DFT results

[HSE06] Ba7Ta2Nb4O21 [R-3m]: calculated band gap Eg = 0.00 eV
[r²SCAN+rVV10] C4H6AgN3O5 [Pnma]: effective hole mass along the crystallographic c axis = 5.3 m_e, a-axis hole mass mh,a = 7.2 m_e
[r²SCAN+rVV10] CsTlGeBr4 [I4mm]: Vzz(Ge) = -0.59 ×10²¹ V/m², ηQ(Ge) = 0.00, unsigned quadrupole coupling constant (QCC) of Ge = 2.78 MHz, highest-frequency Ge NQR line = 0.463 MHz
[r2SCAN] Tl₃Zn₂F₇ [#139]: Zn–F nearest-neighbor distance = 1.99 Å, Tl–F nearest-neighbor distance = 2.91 Å
[r2SCAN] Pt₆SnBi [#123]: unscreened Drude plasma energy = 3.09 eV, lowest bare plasma energy over all polarisations = 2.82 eV, position of the lowest plasmon resonance = 21.64 eV, solar energy absorption of an opaque layer = 44 %, VLT (10 nm film) = 12 %, energy width ΔE of the hyperbolic window = 0.00 eV
[r2SCAN] SnNbSe₂ [#194]: Vzz(Sn) = 12.9 ×10²¹ V/m², ηQ(Sn) = 0.00, Vzz(Nb) = -4.68 ×10²¹ V/m², ηQ(Nb) = 0.00, unsigned quadrupole coupling constant (QCC) of Nb = 36.2 MHz, highest-frequency Nb NQR line = 6.03 MHz
[r²SCAN+rVV10] C₅HN₇ [#14]: mean Bader charge on carbon atoms = 0.97 e, mean Bader charge on hydrogen atoms = 0.56 e, mean Bader charge on nitrogen atoms = -0.77 e
[r2SCAN] CsNa2Y2(BO3)(PO4)2 [Cmcm]: per-atom electron population of the occupied Cs(5p) states = 6.0, band center ε_5p − E_VBM of occupied Cs states = -6.42 eV, per-atom electron population of the occupied Y(4d) states = 1.2, band center ε_4d − E_VBM of occupied Y states = -2.83 eV, per-atom electron population of the occupied B(2p) states = 1.0, band center ε_2p − E_VBM of occupied B states = -3.73 eV
[r2SCAN] Zr₃Ni₄Si₄ [#71]: volume-specific absorption cross-section σ_abs/V of a small sphere in H₂O (400–700 nm) = 13 μm²/μm³, volume-specific absorption cross-section σ_abs/V of a small sphere in H₂O (700–1350 nm) = 4.4 μm²/μm³
[r2SCAN] TiIn [#123]: g(EF) = 0.38 per eV per atom
[r2SCAN] BaPdNp₂S₄ [#63]: a-axis hole mass mh,a = 0.93 m_e, b-axis hole mass mh,b = 1.3 m_e, effective hole mass along the crystallographic c axis = 11 m_e
[r2SCAN] Ga17Al12 [I-43m]: imaginary part of the interband dielectric function at 0.5 eV = 435, imaginary part of the interband dielectric function at 0.75 eV = 224, imaginary part of the interband dielectric function at 1 eV = 126, imaginary part of the interband dielectric function at 1.25 eV = 74, imaginary part of the interband dielectric function at 1.5 eV = 46, imaginary part of the interband dielectric function at 2 eV = 19
[r²SCAN+rVV10] AlHBr₄ [#15]: intralayer electron effective mass = 1.2 m_e, m*_DOS (electrons) = 2.9 m_e, effective density of states at the conduction band edge at 300 K = 1.2e+20 cm^-3, CB1–CB2 separation = 0.12 eV, hole mass = 2.1 m_e, in-plane effective mass of holes = 1.4 m_e
[r²SCAN+rVV10 shifted to the HSE06 gap] C₁₆H₃₂N₄O₈S₂ [#2]: long-wavelength refractive index = 1.69, electronic contribution to the dielectric constant = 2.86, n at 589 nm = 1.73, optical birefringence (λ → ∞) = 0.220, optical anisotropy Δn (589 nm) = 0.262, Abbe coefficient = 22
[r2SCAN] Gd2(C2O4)(HPO3)2·4H2O [P-1]: average volume per atom = 10.7 Å3/atom [experimental value: volume 10.83 Å³/atom (296 K, diffraction)]
[r²SCAN+U+rVV10] TlAg2MnBr6 [R3]: magnitude of the Mn spin magnetic moment with spin-orbit coupling = 4.55 μB
[r2SCAN] Ra₂YbSnO₆ [#225]: average volume per atom = 15.4 Å3/atom
[r²SCAN shifted to the HSE06 gap] HoPdSb [F-43m]: 589 nm absorption coefficient due to k-conserving transitions = 30 per μm, ideal PCE at 0.5 μm absorber thickness (direct transitions only) = 5.5 %
[r2SCAN] LaFeBC [#129]: maximum spin moment within an atomic sphere = 2.68 μB
[r2SCAN] Sr₂Ni₄GeSb₃ [#115]: position of the reflectivity dip = 470 nm, R_min at the reflectivity dip = 30 %
[r2SCAN] CoIr₂Zn [#160]: formation energy per atom = -0.09 eV per atom
[r2SCAN] UCo₂P₂ [#129]: U 6d contribution to N(EF) in states per eV per U atom = 0.24, U 5f contribution to N(EF) in states per eV per U atom = 0.93, Co 3d contribution to N(EF) in states per eV per Co atom = 0.30, P 3p contribution to N(EF) in states per eV per P atom = 0.12
[r²SCAN+U] MgNiAu₂O₆ [#15]: per-atom electron population of the occupied Ni(3d) states = 8.1, band center ε_3d − EF of occupied Ni states = -3.23 eV, per-atom electron population of the occupied Au(5d) states = 8.6, band center ε_5d − EF of occupied Au states = -4.42 eV, per-atom electron population of the occupied O(2p) states = 5.0, band center ε_2p − EF of occupied O states = -3.29 eV
[r2SCAN] CuInHfSe₄ [#74]: calculated direct gap Eg^dir = 0.33 eV, calculated Eg (with SOC) = 0.27 eV
[r2SCAN] LaCo₂Ga [#166]: average volume per atom = 19.6 Å3/atom
[r2SCAN] Mn2NiIn [F-43m]: net spin moment = 0.07 μB per atom
[r2SCAN] RuZnGe₄ [#140]: per-atom electron population of the occupied Ru(4d) states = 7.5, band center ε_4d − EF of occupied Ru states = -3.44 eV, per-atom electron population of the occupied Zn(3d) states = 10, band center ε_3d − EF of occupied Zn states = -8.20 eV, per-atom electron population of the occupied Ge(4s) states = 1.5, band center ε_4s − EF of occupied Ge states = -8.92 eV
[r2SCAN] Y₃IrAu₂In₃ [#189]: Y 4d contribution to N(EF) in states per eV per Y atom = 0.75, Ir 5d contribution to N(EF) in states per eV per Ir atom = 0.54, Au 5d contribution to N(EF) in states per eV per Au atom = 0.062, In 5s contribution to N(EF) in states per eV per In atom = 0.023, In 5p contribution to N(EF) in states per eV per In atom = 0.57
[r²SCAN shifted to the HSE06 gap] Li₃TlZn₄F₁₂ [#204]: photon energy hν at the 10 per micron onset of direct absorption = 6.09 eV, 589 nm absorption coefficient due to k-conserving transitions = 0.00 per μm, ideal PCE at 0.5 μm absorber thickness (direct transitions only) = 0.0 %
[r²SCAN + SOC] Tl₂Y₂TiS₆ [#12]: SOC-induced valence-band spin splitting = 0.00 meV, VB spin-splitting coefficient α = 0.00 eV Å, spin splitting ΔCB = 0.00 meV, conduction-band spin-splitting coefficient α = 0.00 eV Å
[r2SCAN] Y₃Mg₃PtAl₂ [#189]: shear modulus of elasticity = 38.5 GPa, Young's modulus E = 97.0 GPa, Poisson ratio = 0.26, ρ = 4.74 g/cm3, bulk modulus = 67.7 GPa, A^U = 1.2
[r2SCAN] BaSrCuGeSi₂ [#69]: (ρλ)_max (worst transport axis) = 214 ×10⁻¹⁶ Ω m²